compound & symmetry & system & observed & theory & remark & result \\
\hline
TiZrHfS6 & No. 156 & - & - & MACE-MPA-0 (machine-learned potential) & - & C44 26.96 GPa; ν$_{VRH}$ 0.262; aggregate compressional wave velocity V$_{P}$ 5.568 km s⁻¹; transverse acoustic velocity v$_{T}$ in polycrystalline form 3.162 km s⁻¹; Debye temperature from elastic wave velocities 401.9 K \\
RuNi$_{2}$Si$_{6}$ & P$\bar{3}$m1, #164 & - & - & MACE-MPA-0 (machine-learned potential) & - & C44 36.81 GPa; ν$_{VRH}$ 0.407; aggregate compressional wave velocity V$_{P}$ 6.226 km s⁻¹; transverse acoustic velocity v$_{T}$ in polycrystalline form 2.462 km s⁻¹; Debye temperature from elastic wave velocities 344.5 K \\
1T-hafnium(IV) selenide & - & - & - & MACE-MPA-0+D3(BJ) (machine-learned potential) & - & C44 13.27 GPa; ν$_{VRH}$ 0.172 \\
Ga$_{3}$AlN$_{3}$P & P3m1, #156 & - & - & PET-MAD-S 1.6 (machine-learned potential) & - & C44 67.53 GPa \\
Mg$_{4}$GeSiO$_{8}$ & I$\bar{4}$, #82 & - & - & rigid-ion Morse (force field) & - & C44 60.51 GPa \\
TlGaSb$_{2}$ & P$\bar{4}$m2, #115 & - & - & SevenNet-l3i5 (machine-learned potential) & - & C44 11.82 GPa; ν$_{VRH}$ 0.367; aggregate compressional wave velocity V$_{P}$ 2.837 km s⁻¹; transverse acoustic velocity v$_{T}$ in polycrystalline form 1.300 km s⁻¹; Debye temperature from elastic wave velocities 134.0 K \\
Co3PO4F3 & R3 & - & - & MACE-MPA-0 (machine-learned potential) & doubtful: it relaxed to a cell whose proportions differ from the given one's by over 8% & C44 22.21 GPa; ν$_{VRH}$ 0.227; aggregate compressional wave velocity V$_{P}$ 3.752 km s⁻¹; transverse acoustic velocity v$_{T}$ in polycrystalline form 2.231 km s⁻¹; Debye temperature from elastic wave velocities 289.6 K \\
Ba$_{2}$Zr$_{2}$Ti$_{3}$O$_{12}$ & R$\bar{3}$, #148 & - & - & rigid-ion Morse (force field) & - & C44 61.52 GPa; ν$_{VRH}$ 0.322; aggregate compressional wave velocity V$_{P}$ 6.374 km s⁻¹; transverse acoustic velocity v$_{T}$ in polycrystalline form 3.264 km s⁻¹; Debye temperature from elastic wave velocities 460.0 K \\
IrPtCoAl$_{3}$ & P4mm, #99 & - & - & MACE-MPA-0 (machine-learned potential) & doubtful: it relaxed to a cell whose proportions differ from the given one's by over 8% & C44 102.8 GPa \\
SrGaNO2 & P4/mmm & - & - & PET-OMat-S (machine-learned potential) & - & C44 15.39 GPa; ν$_{VRH}$ 0.356; aggregate compressional wave velocity V$_{P}$ 5.631 km s⁻¹; transverse acoustic velocity v$_{T}$ in polycrystalline form 2.659 km s⁻¹; Debye temperature from elastic wave velocities 380.0 K \\
Sn2GeSeTe2 & P-3m1 & - & - & PET-OMAD-S (machine-learned potential) & - & C44 44.47 GPa; ν$_{VRH}$ 0.280; aggregate compressional wave velocity V$_{P}$ 3.512 km s⁻¹; transverse acoustic velocity v$_{T}$ in polycrystalline form 1.940 km s⁻¹; Debye temperature from elastic wave velocities 213.0 K \\
Ba3Sn2O7 & I4/mmm & - & - & SevenNet-0 (machine-learned potential) & - & C44 47.16 GPa; ν$_{VRH}$ 0.273; aggregate compressional wave velocity V$_{P}$ 5.269 km s⁻¹; transverse acoustic velocity v$_{T}$ in polycrystalline form 2.944 km s⁻¹; Debye temperature from elastic wave velocities 386.4 K \\
Co$_{2}$Ni$_{2}$Al$_{3}$ & R$\bar{3}$m, #166 & - & - & PET-OMat-S (machine-learned potential) & - & C44 72.51 GPa; ν$_{VRH}$ 0.304; aggregate compressional wave velocity V$_{P}$ 6.069 km s⁻¹; transverse acoustic velocity v$_{T}$ in polycrystalline form 3.223 km s⁻¹; Debye temperature from elastic wave velocities 463.4 K \\
KN$_{3}$ (potassium azide) & P4/mmm, #123 & - & - & DFT (LDA) & - & C44 -4.00 GPa \\
CuBiPCl & P3m1, #156 & - & - & DFT (LDA) & doubtful: the cell is unstable against strain in DFT & C44 16.05 GPa; ν$_{VRH}$ 0.363 \\
Bh CoPt & P$\bar{6}$m2, #187 & - & - & EAM (force field) & - & C44 58.27 GPa \\
Sn$_{2}$PbSi$_{5}$ & P$\bar{4}$2m, #111 & cell parameters taken from Sn$_{2}$GeSi$_{5}$ & - & SevenNet-0 (machine-learned potential) & - & C44 14.83 GPa; ν$_{VRH}$ 0.437; aggregate compressional wave velocity V$_{P}$ 4.413 km s⁻¹; transverse acoustic velocity v$_{T}$ in polycrystalline form 1.472 km s⁻¹; Debye temperature from elastic wave velocities 173.3 K \\
rutile hafnium(IV) oxide & - & - & HfO2 (P21/c): Debye temperature 484 K (polycrystal, from elastic constants, from sonic-resonance elastic moduli); HfO2 (phase not stated): Poisson's ratio 0.2 & SevenNet-0 (machine-learned potential) & - & C44 90.90 GPa; ν$_{VRH}$ 0.293; aggregate compressional wave velocity V$_{P}$ 5.905 km s⁻¹; transverse acoustic velocity v$_{T}$ in polycrystalline form 3.197 km s⁻¹; Debye temperature from elastic wave velocities 455.1 K \\
TaNb$_{2}$Ru$_{9}$ & P4/mmm, #123 & - & - & PET-MAD-S 1.6 (machine-learned potential) & - & C44 148.2 GPa \\
wurtzite HgTe & P63mc & started as Cmc21 & HgTe (F-43m): Poisson's ratio 0.344 (isotropic average of measured elastic constants), longitudinal speed of sound 2.76 km/s (298 K); HgTe (sphalerite, F-43m): Debye temperature 141 K & DFT (PBEsol) & - & C44 11.34 GPa; energy difference ΔE with respect to the wurtzite phase 0.00 meV per atom; ν$_{VRH}$ 0.352; aggregate compressional wave velocity V$_{P}$ 2.753 km s⁻¹; transverse acoustic velocity v$_{T}$ in polycrystalline form 1.315 km s⁻¹; Debye temperature from elastic wave velocities 135.1 K \\
CsCl-type LaHg & Pm$\bar{3}$m, #221 & - & - & PBE+D3 & - & C44 27.93 GPa; ν$_{VRH}$ 0.344; aggregate compressional wave velocity V$_{P}$ 2.934 km s⁻¹; transverse acoustic velocity v$_{T}$ in polycrystalline form 1.429 km s⁻¹; Debye temperature from elastic wave velocities 155.5 K \\
fluorite-type CoSi2 & Fm-3m & - & C44 84 GPa (single crystal, 298 K, ultrasonic) & DFT (PBEsol) & - & C44 93.05 GPa \\
NbHfPb2O6 & No. 123 & - & - & MACE-MPA-0 (machine-learned potential) & - & C44 39.39 GPa; ν$_{VRH}$ 0.348; aggregate compressional wave velocity V$_{P}$ 5.107 km s⁻¹; transverse acoustic velocity v$_{T}$ in polycrystalline form 2.464 km s⁻¹; Debye temperature from elastic wave velocities 340.8 K \\
Sn2CGe & P3m1 & - & - & SevenNet-0 (machine-learned potential) & doubtful: it relaxed to a cell whose proportions differ from the given one's by over 8% & C44 18.72 GPa \\